## rhombohedral S1 Se1 Ta1 (space group R3m, rhombohedral), 2D sheet, 4L
PBE+D3(BJ) results
theoretical electronic band gap: 0.00 eV
observed: bulk S1 Se1 Ta1 (phase not stated): band gap = 0 eV (a metal, no gap)

## tetragonal H4 V2 Zr1 (space group I4$_{1}$/a, tetragonal)
GGA-PBE results
average DOS within approximately ±0.4 eV of the Fermi level: 0.513 states/eV per atom

## tetragonal C1 Ge1 Si2 (space group P$\bar{4}$m2, tetragonal), V$_\text{C}^{0}$, 32-atom supercell
SCAN results
average DOS within approximately ±0.4 eV of the Fermi level: 0.256 states/eV per atom

## CuGaO2, F substituting for O (site 3 of 4) in a sheet, 25% F
PBE+D3(BJ) results
average DOS within approximately ±0.4 eV of the Fermi level: 0.272 states/eV per atom

## cubic Cu4 Sc3 Y1 (space group Im$\bar{3}$m, cubic)
WC results
remark: doubtful: it includes the strain energy of another functional's geometry
mixing energy relative to YCu and ScCu in the Pm$\bar{3}$m structure: 23.69 meV atom⁻¹

## orthorhombic B8 Os1 Ru3 (space group Amm2, orthorhombic), V$_\text{Ru}^{0}$ (site 2 of 2), 36-atom cell, μ$_{i}$ = μ$_{i}$(pure element)
LDA results
formation enthalpy: 3.95 eV

## tetragonal As1 Cu1 Si1 Zr1 (space group P4/nmm, tetragonal)
GGA-PBEsol results
average DOS within approximately ±0.2 eV of the Fermi level: 0.179 states/eV per atom

## hexagonal As1 Pt1 Sr1 (space group P6$_{3}$/mmc, hexagonal)
GGA-PBE results
theoretical electronic band gap: 0.00 eV
observed: band gap = 0 eV (a metal, no gap)

## rhombohedral lithium bismuthate (LiBiO$_{3}$) (space group R$\bar{3}$c, rhombohedral)
vdW-DF results
V/N: 13.2 Å^3/atom

## NaCl-type rubidium hydride
SevenNet-0+D3(BJ) (machine-learned potential) results
V/N: 27.0 Å^3/atom
observed: volume = 27.35 Å³/atom (298 K, diffraction)

## O3-type sodium cobalt oxide, (11$\bar{2}$0) surface plane, thickness t = 7.3 Å
GGA-PBE results
E$_{vac}$ − E$_{F}$: 3.36 eV

## rhombohedral As1 S1 Sb1 Te2 (space group R3m, rhombohedral), 2D sheet, 2L
PBE+D3 results
theoretical electronic band gap: 0.66 eV